First-principles data

CuS2V in P63mc, No. 186, non-spin-polarized by r²SCAN => volume 14.9 Å^3/atom
Cr5MnAs2 in P-4m2 by PBE => calculated density 8.08 g/cm^3, formation energy ΔEcp relative to the most competing phases 76 meV atom⁻¹, cohesive energy 3.84 eV/atom, N(EF) 0.99 per eV per atom
scheelite-type AgTcO4 in I41/a by PBE => formation enthalpy -1.12 eV/atom
C2TiW in R-3m, No. 166 by r²SCAN => formation enthalpy -0.50 eV/atom
ordered MgTe0.5S0.5 in I-42d, No. 122 by HSEsol => formation enthalpy -1.27 eV/atom
ordered Ta0.25Nb0.75B in Pmm2, No. 25 by r²SCAN => calculated density 9.18 g/cm^3, formation energy ΔEcp relative to the most competing phases -1 meV atom⁻¹, cohesive energy 7.36 eV/atom, N(EF) 0.22 per eV per atom
AsPrS in Pnma, No. 62, non-spin-polarized by PBE => volume 23.4 Å^3/atom
Cu2O2Sr in I41/amd, No. 141 by DD-r²SCANH with spin-orbit coupling => computed band-gap energy 3.53 eV; vs experiment: band gap = 3.3 eV